{"compound": "orthorhombic Co₃Mo₃Ta₂", "space_group": "No. 38", "method": "DFT-PBEsol", "remark": "doubtful: it includes the strain energy of another functional's geometry", "enthalpy of formation [eV per atom]": 0.15}
{"compound": "delta-TaN", "space_group": "Fm-3m", "lab value": "TaN (P6/mmm): volume 11.28 Å³/atom (diffraction)", "method": "LAK", "volume [Å³/atom]": 10.9}
{"compound": "orthorhombic Ga₃P₂As", "space_group": "No. 44", "method": "DFT-PBE", "calculated density [g/cc]": 4.404, "mean nearest-neighbour (NN) spacing [Å]": 2.398, "a-axis length [Å]": 3.950, "unit-cell parameter b [Å]": 11.84, "c lattice constant [Å]": 5.580, "average of the 4 shortest interatomic distances from the Ga site [Å]": 2.418}
{"compound": "SnO", "system": "free-standing 2D crystal, +0.8% biaxial strain in its plane", "method": "PBE+D3", "VBM depth below vacuum [eV]": 5.36}
{"compound": "Ni", "system": "no spin", "method": "MS2", "ΔE relative to the ferromagnetic (FM) start [meV per Ni atom]": 136.8}
{"compound": "tetragonal MnCuO₂", "space_group": "No. 123", "system": "at 4.5 GPa", "lab value": "MnCuO2 (C2/m) at ambient pressure: volume 11.38 Å³/atom (diffraction)", "method": "DFT-PBE", "volume [Å³/atom]": 10.0}
{"compound": "B1 NbC", "lab value": "Poisson's ratio 0.227, Debye temperature 637 K (NaCl type, 298 K, diffraction, X-ray Debye-Waller factors)", "method": "DFT-PBEsol", "VRH Poisson's ratio": 0.228, "longitudinal wave velocity of the polycrystalline aggregate [km/s]": 8.753, "vt (polycrystal) [km/s]": 5.195, "Debye temperature ΘD from the average sound velocity [K]": 770.1}
{"compound": "monoclinic Al₇Ni₅Co₂", "space_group": "No. 10", "system": "-1.2% biaxial strain in the (010) plane", "method": "MEAM (force field)", "strain-induced change in total energy [meV/atom]": 2.429, "avg. in-plane stress (+ = tension) [GPa]": -2.669}